MgSnO3 in P21/m by MACE-MPA-0+D3(BJ) (machine-learned potential) → lowest ω$_{opt}$(Γ) (< 0 if imaginary) 92.94 cm^-1
Ba$_2$SbZnN in P4/mmm, #123 by HSE (remark: without LO-TO splitting) → highest Γ-point phonon frequency 352 cm^-1
Hf7Ir in I4/mmm by HSE → N(E) within ~0.2 eV of E$_F$ 0.998 states/eV per atom
InGa2Sb3 in Pmm2 by GGA-PBEsol → bulk modulus 48 GPa
AgCl in P42/mnm by GGA-PBEsol → lattice constant a 7.057 Å, lattice constant c 4.280 Å, density 4.467 g/cm3, mean nearest-neighbor separation 2.506 Å, mean nearest-neighbour (NN) distance of chlorine for a coordination number of 4 2.556 Å [experiment: AgCl (face centered cubic, Fm-3m): density = 5.56 g/cm³]
La6MoO12 in R-3, +1.5% biaxial strain in the (10-10) plane, other dimensions held by HSE → calculated E$_{gap}$ 3.8 eV
ordered YP$_{0.75}$Sb$_{0.25}$ in Cmmm, #65 by rVV10+U → calculated E$_{gap}$ 0.0 eV
delta-AuSn in P6$_3$/mmc, #194, +1% uniaxial strain along [0001], other dimensions held by GAM → N(E) within ~0.2 eV of E$_F$ 0.389 states/eV per atom, average Fermi velocity 10.62 10⁵ m/s, E(ε) − E(0) 0.588 meV/atom, uniaxial stress (tension positive) 0.786 GPa
K$_2$InBiCl$_6$ in R3, #146 by GGA-PBEsol → E$_f$ -1.4 eV per atom
HfMoTiN$_3$ in P-3m1, #164 by MS-PBEl → E$_f$ -1.1 eV per atom
CdBr$_3$ in C2, #5 by GGA-PBEsol (remark: without LO-TO splitting) → highest Γ-point phonon frequency 202 cm^-1
TiNbMoZn in P4mm, #99 by r²SCAN → calculated E$_{gap}$ 0.0 eV
Rb2ScO6Cl in Fm-3m by SCAN+rVV10 → E$_f$ -1.1 eV per atom
FeCo$_2$PtB$_2$ in Fmm2, #42 by r²SCAN → lattice constant a 4.491 Å, unit-cell parameter b 7.247 Å, lattice constant c 7.248 Å, density 10.99 g/cm3, mean nearest-neighbor separation 2.191 Å, mean nearest-neighbour (NN) distance of platinum for a coordination number of 15 2.569 Å
ZrAuZn$_4$ in P6/mmm, #191, +0.8% biaxial strain in the (11-20) plane by GGA-PBEsol → lowest ω$_{opt}$(Γ) (< 0 if imaginary) 66.21 cm^-1
BiSbP$_2$S$_2$ in P1, #1 by r²SCAN+D3(BJ) → frequency of the highest optical mode at Γ in the computed cell 466.4 cm^-1
zinc aluminum selenide (ZnAl$_2$Se$_4$) in P-42m, #111 by HSE (remark: doubtful: the differences between the cells may be largely numerical noise or rounding) → calculated lowest direct band-gap energy E$_{dir}$ 3.072 eV [experiment: ZnAl2Se4 (I-4): band gap = 3.52 eV (at 13 K, by optical spectroscopy, on a single crystal)]
B2 AuMg in Pm-3m, +2.25% biaxial strain in the (001) plane by r²SCAN (remark: without LO-TO splitting) → highest Γ-point phonon frequency 195 cm^-1
antiperovskite Ti$_3$InN by PET-OMat-S (machine-learned potential) → V/N 15 A^3/atom
VNb2Rh3 in P4/mmm by DFT-LDA → calculated E$_{gap}$ 0.0 eV
Ni$_3$In$_2$Se$_2$ in R-3m, #166, -2.25% biaxial strain in the (11-20) plane by vdW-DF-cx → N(E) within ~0.2 eV of E$_F$ 0.526 states/eV per atom
TiMnGa in I4mm, #107 by PET-OMat-S (machine-learned potential) → E$_f$ -0.4 eV per atom
ZrPdAl in P6$_3$/mmc, #194 by PET-OMat-S (machine-learned potential) → E$_f$ -0.7 eV per atom
ordered Sn$_{0.2}$Ge$_{0.8}$ in R3m, #160, -1.6% uniaxial strain along [0001] by PET-OMat-S (machine-learned potential) → lowest ω$_{opt}$(Γ) (< 0 if imaginary) 33.03 cm^-1
WMoTaC$_3$ in P-6, #174, on the lattice of WMoCrC3 by revTPSS → N(E) within ~0.2 eV of E$_F$ 0.334 states/eV per atom
IrSn2 in Fm-3m by WC → V/N 21 A^3/atom [experiment: volume = 21.22 Å³/atom (diffraction)]
Sc3TiSn2N2 in P3m1 by optB88-vdW → N(E) within ~0.2 eV of E$_F$ 0.412 states/eV per atom
LiBiOSe in P4/nmm, #129, -1.5% biaxial strain in the (001) plane by GGA-PBEsol → calculated lowest direct band-gap energy E$_{dir}$ 1.524 eV
Ag$_3$SnF$_7$ in Cm, #8 by GGA-PBEsol → V/N 14 A^3/atom
LaPd$_2$Ga$_3$ in P6/mmm, #191 by GGA-PBEsol → bulk resistivity at room temperature 19 μΩ-cm
FeIr$_7$ in Fm-3m, #225, at 20 GPa by HSE (remark: not the ground state) → degree of spin polarisation around E$_F$ -8.02 %, largest single-site spin moment (m$_{max}$) 3.678 Bohr magnetons
ordered Sn$_{0.5}$Ge$_{0.5}$O in P4/nmm, #129, +2% uniaxial strain along [100], other dimensions held by rVV10 → E(ε) − E(0) 1.944 meV/atom, uniaxial stress (tension positive) 1.820 GPa